SnPtS4 in P-3m1
functional: r2SCAN+rVV10
computed minimum direct band gap: 1.725 eV

beta-zinc pyrovanadate in C2/m
functional: PBE0
computed minimum direct band gap: 4.460 eV

2H-zinc sulfide
functional: GW (G0W0 from LDA)
computed minimum direct band gap: 3.448 eV
observed: band gap = 3.91 eV (2H, 2 K, gap at Gamma)

ZnHgMgO3 in P3m1
functional: HSE03
computed minimum direct band gap: 0.797 eV

CuNa2LiTe2 in P-6m2
functional: r2SCAN+D3(BJ)-ATM
computed minimum direct band gap: 1.247 eV

akimotoite (MgSiO3) in R-3, +3% biaxial strain in the (0001) plane
functional: DFT-PBEsol
computed minimum direct band gap: 5.201 eV
observed: unstrained MgSiO3 (enstatite, Pbca): band gap = 8.8 eV (300 K, normal-incidence specular reflectance)

ordered Si0.5Ge0.5 in R3m, under biaxial strain of +1% in the (11-20) plane
functional: DFT-HSE06
computed minimum direct band gap: 1.332 eV

magnesium niobate in P-42_1m, uniaxial [110] strain of +0.75%
functional: HSE06@PBE
computed minimum direct band gap: 4.554 eV
observed: unstrained MgNb2O6 (Pbcn): optical gap = 4.2 eV (single crystal, 15 K, optical absorption edge)

Ag3I2Br in P-6m2
functional: DFT-PBEsol
computed minimum direct band gap: 0.699 eV

bismuth telluride in R-3m, +2.4% equibiaxial strain in (0001), other strain components zero
functional: PBE+D3(BJ)
computed minimum direct band gap: 0.209 eV
observed: unstrained Bi2Te3 (R-3m): smallest direct gap = 0.18 eV

Ag5LaBa2Te6 in C2/m
functional: HSE06@PBE
computed minimum direct band gap: 1.883 eV

Ge2SiN4 in Pm
functional: HSE06@PBE
computed minimum direct band gap: 4.480 eV

ordered HfS0.5Se1.5 in P3m1
functional: GW (G0W0 from PBEsol)
computed minimum direct band gap: 2.059 eV
observed: HfS0.5Se1.5 (alloy, P-3m1): band gap = 1.35 eV (300 K, optical absorption edge)

ZnHg2Te3 in C2, uniaxial [001] strain of +1%
functional: DFT-PBEsol
computed minimum direct band gap: 0.719 eV

cesium platinum iodide in Fm-3m
functional: revPBE
computed minimum direct band gap: 0.731 eV
observed: optical gap = 1.3 eV (powder, UV-vis-NIR with integrating sphere)

AlBNP in P3m1
functional: GW (G0W0 from PBE)
computed minimum direct band gap: 2.331 eV

HgAgPS3 in Cc
functional: HSE06@PBE
computed minimum direct band gap: 2.245 eV

tetragonal perovskite lead titanate
functional: DFT-PBE
computed minimum direct band gap: 2.235 eV

Sn3PbTe4 in Pm-3m
functional: mBJ
computed minimum direct band gap: 0.155 eV

HfSiC2 in P6_3mc
functional: RPBE
computed minimum direct band gap: 1.113 eV

GeSi2C3 in P3m1
functional: DFT-PBE
computed minimum direct band gap: 2.555 eV

TiGeSiO6 in P2, -3% equibiaxial strain in (001), other strain components zero
functional: DFT-HSE06
computed minimum direct band gap: 6.413 eV

PbGe2SiO8 in C2, lattice fixed to that of SnGe2SiO8
functional: rSCAN
computed minimum direct band gap: 2.060 eV

ordered Sn0.5Si0.25Ge0.25O2 in Pmmm
functional: HSE06@PBE
computed minimum direct band gap: 2.902 eV

Al2InP2As in P3m1
functional: GW (G0W0 from PBE)
computed minimum direct band gap: 2.426 eV

GaAl4P3As2 in Imm2, +2% biaxial strain in the (001) plane
functional: PBE0@PBE
computed minimum direct band gap: 2.788 eV

cubic calcium fluoride, uniaxial [110] strain of -0.75%
functional: GW (G0W0 from PBE)
computed minimum direct band gap: 10.84 eV
observed: unstrained CaF2 (Fm-3m): smallest direct gap = 12.1 eV (far-UV reflectance)

ordered W0.5Mo0.5SSe in P3m1, at a pressure of 1 GPa
functional: PBE0@PBE
computed minimum direct band gap: 2.543 eV
observed: W0.5Mo0.5SSe (alloy, P63/mmc): optical gap = 1.74 eV (nanostructure, UV-Vis absorbance)

tetragonal yttrium oxyfluoride
functional: HSE06@PBE
computed minimum direct band gap: 6.909 eV
observed: YOF (R-3m): band gap = 7.2 eV (powder)

ZnBa2As2 in Ibam
functional: PBE+D4
computed minimum direct band gap: 0.680 eV

magnesium silicon nitride in P-6m2
functional: DFT-PBE
remark: doubtful: the gap is so narrow that the bands may be crossed or inverted
computed minimum direct band gap: 0.446 eV
observed: MgSiN2 (Pna21): smallest direct gap = 6.35 eV (film, optical transmittance)

Cs2SrV4O12 in P4/mmm, +1.5% uniaxial strain along [001]
functional: DFT-r2SCAN
computed minimum direct band gap: 2.941 eV